Calculated properties

When PdH (Fm-3m) is measured, a = 4.09 Å (powder, 77 K). We ran SCAN on palladium hydride (PdH) (Fm-3m) and found that its cell length a is 4.087 Å. Measurements on RbAg2SbS4 (P3221) find a = 6.63, c = 16.7 Å (crystal structure determination). When RbAg2SbS4 (P3221) is calculated with revPBE (remark: it relaxed far from the starting structure), the cell length a is 6.802 Å and the c-axis lattice parameter is 19.403 Å. We ran vdW-DF3-opt2 on titanium chloride (TiCl4) (P2_1/c) and found that its cell length a is 9.533 Å, its lattice constant b is 6.389 Å, its c-axis lattice parameter is 9.547 Å and its angle between the a and c axes is 102.10 deg. Measurements on MnGa4 (Im-3m) find a = 5.596 Å (cubic PtHg4 type, 300 K, powder X-ray diffraction). When MnGa4 (Im-3m) is calculated with HSEsol, the cell length a is 5.576 Å.